Computed values

crystal & space group & system & functional & remark & result & lab value \\
\hline
WMn$_3$O$_8$ & #12 & - & PET-OMat-S (machine-learned potential) & - & volume 11 Å³ per atom & - \\
Na4B2O5 & C2/c & -1% biaxial strain in the (100) plane & PET-MAD-S 1.6 (machine-learned potential) & - & volume 11 Å³ per atom & unstrained Na4B2O5 (C2/c): volume 11.42 Å³/atom (diffraction) \\
BiSb3S3Te3 & - & sheet, +6% biaxial strain in its plane & DFT-PBE & doubtful & ionization potential (IP) 5.2 eV & - \\
Ga$_2$Al$_2$N$_3$Sb & #6 & -1.5% (001) biaxial strain & DFT-PBEsol & - & density of states N(E) averaged over approximately E$_F$ ± 0.2 eV 0.094 states/eV per atom; energy difference ΔE with respect to the unstrained lattice 5.326 meV/atom; average in-plane stress (tensile positive) -3.944 GPa & - \\
NbSiC$_2$ & #156 & P3m1 chemical order, 38% hetero-pairs & DFT-PBEsol & - & formation energy from the elements 0.1 eV per atom & - \\
rock-salt RbF & Fm-3m & - & DFT-r2SCAN & - & volume 22 Å³ per atom & volume 22.43 Å³/atom (diffraction) \\
antifluorite dilithium selenide & #225 & - & PBE+D3 & - & volume 17 Å³ per atom & volume 18.05 Å³/atom (diffraction) \\
Hg$_2$Cr$_3$O$_8$ & #100 & - & PBE+U & - & net magnetic moment μ 0.2 μB per atom & - \\
tetragonal potassium metaniobate & - & uniaxial [110] strain of -1.5% & r2SCAN+D3(BJ)-ATM & without LO-TO splitting & highest optical phonon frequency at Γ 625 1/cm & unstrained KNbO3 (orthorhombic perovskite, Amm2): highest zone-centre phonon 602 cm⁻¹ (ceramic, 300 K, Raman scattering) \\
NbSbO$_5$ & #9 & - & DFT-PBE & - & volume 12 Å³ per atom & - \\
R8 elemental tin & - & - & TPSS & doubtful: it includes the strain energy of another functional's geometry & total energy with respect to the diamond structure 36.67 meV/atom & - \\
HfZr2TaO8 & C222 & - & DFT-PBE & doubtful: it includes the strain energy of another functional's geometry & formation energy from the elements -3.2 eV per atom & - \\
Ga$_2$BP$_3$ & #9 & - & PET-OMAD-S (machine-learned potential) & - & formation energy from the elements -0.3 eV per atom & - \\
half-Heusler LuAuSn & - & - & DFT-PBE & - & lattice constant a 6.658 angstrom; volumetric mass density 11.04 g cm⁻³; mean nearest-neighbour distance 2.883 angstrom; shortest Au nearest-neighbour distance 2.883 angstrom; d$_{max}$ from Au to its first coordination shell 2.883 angstrom & a = 6.563 Å (MgAgAs type, X-ray powder diffraction) \\
delta-titanium(III) nitride & - & - & GFN1-xTB (tight binding) & - & G$_{Hill}$ 103.6 GPa; Hill Young's modulus E$_H$ 271.4 GPa; elastic constant C$_{11}$ 376.9 GPa; elastic constant C$_{12}$ 167.8 GPa; elastic constant C$_{44}$ 103.0 GPa; Poisson's ratio (Hill) 0.309 & shear modulus 192 GPa (cubic), Young's modulus 450 GPa (298 K), C11 625 GPa (cubic), C12 171 GPa (cubic), C44 163 GPa (cubic), Poisson's ratio 0.25 \\
KCaCO$_3$F & #187 & - & revTPSS & doubtful & harmonic average of the effective mass of holes over crystal directions 1.482 m0 & - \\